DFT results

[HSE] tetragonal SrCdBiF (No. 129): volume = 24.9 Å³/atom
[WC] BaYB2O6 (R-3): lowest q = 0 optical phonon frequency ν_opt (minus sign if imaginary) = 37.96 cm⁻¹
[PET-OMAD-S (machine-learned potential)] AlAsO4 (Cmcm): bulk modulus B = 104 GPa [measured: AlAsO4 (low-quartz type, P3121): bulk modulus = 36 GPa (single crystal, single-crystal X-ray diffraction in diamond-anvil cell)]
[MACE-MPA-0 (machine-learned potential)] trigonal Sn7Ge4Si (No. 156): formation enthalpy = 0.08 eV per atom
[r²SCAN] tetragonal Nb4CuIn (No. 97): volume = 17.8 Å³/atom
[PBE0] tetragonal ordered Ga0.4Al0.6N (No. 139), at 2 GPa: calculated energy gap = 4.18 eV [measured: Ga0.4Al0.6N (alloy, P63mc): band gap = 5.0 eV (film, 10 K, band-edge photoluminescence peak)]
[GGA-PBEsol] orthorhombic TaAsSe (No. 57): Debye temperature from elastic constants = 299.1 K
[PET-OMat-S (machine-learned potential)] tetragonal Zr3Cu (No. 123) (remark: without LO-TO splitting): top zone-centre optical mode = 197 cm⁻¹
[r2SCAN+D3(BJ)-ATM] cubic TiPtAl2 (No. 225): calculated energy gap = 0.00 eV
[SevenNet-0+D3(BJ) (machine-learned potential)] Ag4Sn2SeS3Te2 (P1): G_H = 4.59 GPa, Hill-averaged Young's modulus = 13.35 GPa, highest zone-center phonon frequency of the computed cell = 312.7 cm⁻¹, alloy formation enthalpy from the Cmc21 parent compounds Ag2SnSe2Te and Ag2SnS2Te = -0.545 meV per atom, Poisson's ratio (Hill) = 0.454, longitudinal wave speed c_L in a polycrystal = 3.139 km s⁻¹
[HSE06+D3(BJ)] trigonal GaSnSe3 (No. 162), +0.75% biaxial strain in the (0001) plane: calculated direct gap E_g,dir = 1.078 eV, strain-induced change in total energy = 1.236 meV per atom, half-trace of the in-plane stress tensor (compression negative) = 1.120 GPa
[GGA-PBEsol] tetragonal CuAl3As2Se2 (No. 115): formation enthalpy = -0.51 eV per atom
[vdW-DF-cx] ZrTa2C (Cmmm): formation enthalpy = -0.47 eV per atom
[PET-OMat-S (machine-learned potential)] orthorhombic ScIrGa2 (No. 63), +3% uniaxial strain along [010]: strain-induced change in total energy = 5.518 meV per atom, uniaxial stress σ (positive in tension) = 3.434 GPa
[r2SCAN+SOC] monoclinic Rb2NaInI4 (No. 10) (remark: doubtful: it includes the strain energy of another functional's geometry): formation enthalpy = -1.45 eV per atom
[r²SCAN] tetragonal YMnRuSi2 (No. 119): density of states within about 0.4 eV of the Fermi energy = 0.325 states/eV per atom, spin polarization near the Fermi level = 16.16 %, highest zone-center phonon frequency of the computed cell = 407.5 cm⁻¹, maximum local spin moment = 3.103 μ_B, alloy formation enthalpy from the I4/mmm parent compounds YMn2Si2 and YRu2Si2 = -44.42 meV per atom